{"compound": "ordered GeS0.5Se0.5", "space_group": "#11", "method": "GW (G₀W₀@PBE)", "calculated band gap [eV]": 1.2, "lab value": "GeS0.5Se0.5 (alloy, Pnma): band gap = 1.28 eV (optical absorption)"}
{"compound": "ordered K0.5Li0.5TaO3", "space_group": "#65", "method": "GGA-PBE", "density [g/cm³]": 6.583, "mean distance to the nearest neighbour [Å]": 2.144, "lattice constant a [Å]": 7.955, "lattice constant b [Å]": 8.000, "lattice constant c [Å]": 3.995, "mean distance from the K site to its 8 nearest neighbours [Å]": 2.786}
{"compound": "Na2SnPbI6", "space_group": "#123", "method": "GW (G₀W₀@PBE)", "calculated smallest direct gap [eV]": 0.987}
{"compound": "Zr5Nb3", "space_group": "#6", "system": "cell parameters taken from Ti5Nb3", "method": "r²SCAN", "density of states within about 0.2 eV of the Fermi level [states/eV per atom]": 0.958}